| formula | space group | case | functional | remark | result | experiment |
|---|---|---|---|---|---|---|
| ordered Sc$_{0.25}$Al$_{0.75}$N | P3m1 | same cell size and shape as GaAl$_{3}$N$_{4}$ | DFT-LDA | - | calculated minimum direct energy gap 2.893 eV | - |
| Ge$_{2}$ZrSiO$_{6}$ | Pmm2 | - | SevenNet-0 (machine-learned potential) | - | average volume per atom 13 Å³/atom | - |
| alpha-Cr | - | - | DFT-LDA | doubtful | single-crystal elastic constant C44 104.6 GPa; Hill-averaged Poisson ratio 0.309; longitudinal wave velocity of the polycrystalline aggregate 7.888 km s⁻¹; polycrystalline transverse sound velocity 4.144 km s⁻¹; Debye temperature from elastic wave velocities 623.9 K | C44 99 GPa (bcc, 298 K), Poisson's ratio 0.21 (293 K), longitudinal speed of sound 6.608 km/s (polycrystal, 293 K), transverse speed of sound 3980 m/s (A2 (bcc), 323 K), Debye temperature 630 K (bcc) |
| BaPbTiSnO$_{6}$ | F$\bar{4}$3m | +2.4% strain along the [001] axis, no transverse cell relaxation | HSEsol | - | calculated minimum direct energy gap 4.006 eV | - |
| ordered SnTe$_{0.75}$Se$_{0.25}$ | R3m | - | PET-OMat-S (machine-learned potential) | - | single-crystal elastic constant C44 27.29 GPa; Hill-averaged Poisson ratio 0.259; longitudinal wave velocity of the polycrystalline aggregate 2.993 km s⁻¹; polycrystalline transverse sound velocity 1.708 km s⁻¹; Debye temperature from elastic wave velocities 177.2 K | - |
| Ta$_{2}$Ru$_{2}$PtCo$_{3}$ | C2/m | - | LDA (VWN) | - | DOS near E$_{F}$ (about ±0.2 eV) 0.988 states/eV per atom | - |
| ordered NbS$_{1.5}$Se$_{0.5}$ | - | 2D slab | HSEsol | - | calculated electronic band gap 0.0 eV | - |
| Fe$_{2}$CoPtNi$_{4}$ | Pmmm | - | GGA-PBEsol | - | DOS near E$_{F}$ (about ±0.2 eV) 0.616 states/eV per atom; spin polarization P close to the Fermi level -46.39 %; highest spin moment of any atom 2.855 μB | - |